Calculated properties

Compound; Space group; Case; observed; Method; Remark; Maximum zone-center phonon frequency (no LO-TO splitting) [cm^-1]
ordered Mg0.2Zn0.8S0.2Se0.8; I-4m2; on the lattice of CdZn4SSe4; -; HSE06 hybrid DFT; without LO-TO splitting; 338
SnPbGe4S2Te4; Cm; +1.5% biaxial strain in the (001) plane; -; PET-OMAD-S (machine-learned potential); without LO-TO splitting; 196
GeSi6C; P3m1; -; -; DFT (PBEsol); without LO-TO splitting; 708
Ba-In compound BaIn5; P6/mmm; -; -; DFT (PBEsol); without LO-TO splitting; 131
NaInSiO4; I-4; -; -; r2SCAN meta-GGA; without LO-TO splitting; 899
NiSnSb; F-43m; -; -; DFT (PBEsol); without LO-TO splitting; 143
CdSnO2; I-42d; on the lattice of CdZnO2; -; r2SCAN meta-GGA; without LO-TO splitting; 497
Heusler ScCu2In; Fm-3m; -2% biaxial strain in the (001) plane; -; HSE06 hybrid DFT; without LO-TO splitting; 244
HfNb3C2P2; P3m1; -; -; r2SCAN meta-GGA; without LO-TO splitting; 596
CdI2-type hafnium disulphide; -; +4.5% shear strain between [1-100] and [11-20]; unstrained HfS2 (P-3m1): highest zone-centre phonon = 338 cm⁻¹ (Raman at room temperature); rVV10; without LO-TO splitting; 324
tetradymite (Bi2Te2S); R-3m; +2.25% shear strain between [1-100] and [0001]; -; DFT-LDA; without LO-TO splitting; 197
HgPb2Cl4; C2/m; -; -; rev-vdW-DF2; without LO-TO splitting; 183
Ta-Nb-Hg-In compound TaNb2Hg6In3; Cmmm; -; -; DFT (PBEsol); without LO-TO splitting; 203
Cs4Sn3PbSb4; P3m1; -1.6% biaxial strain in the (10-10) plane; -; HSE06 hybrid DFT; without LO-TO splitting; 167
palladium germanide (Pd5Ge); C2/m; -; -; r2SCAN meta-GGA; without LO-TO splitting; 239
hafnium aluminum carbide (Hf5AlC2); P-6m2; -; -; PET-OMAD-S (machine-learned potential); without LO-TO splitting; 578
Nb-Cu-Al compound NbCu2Al3; P4/mmm; -; -; DFT (PBEsol); without LO-TO splitting; 332
vanadium platinum oxide (VPtO4); I41md; -; -; HSE06 hybrid DFT; "not the ground state; without LO-TO splitting"; 816
BiAsTe3; Cm; -; -; rVV10; without LO-TO splitting; 173
NaYSeTe; I212121; -0.8% biaxial strain in the (001) plane; -; r2SCAN meta-GGA; without LO-TO splitting; 227
Na2SnGeCl6; R3; -1.5% uniaxial strain along [1-100]; -; r2SCAN meta-GGA; without LO-TO splitting; 295
niobium(IV) carbide; Cmcm; -; -; PET-OMat-S (machine-learned potential); without LO-TO splitting; 560
vulcanite copper(II) telluride; Pmmn; +3% biaxial strain in the (001) plane; -; HSE06+D3(BJ); without LO-TO splitting; 198
Hf-Pd-Zn compound HfPdZn2; P4/mmm; -; -; N12; without LO-TO splitting; 184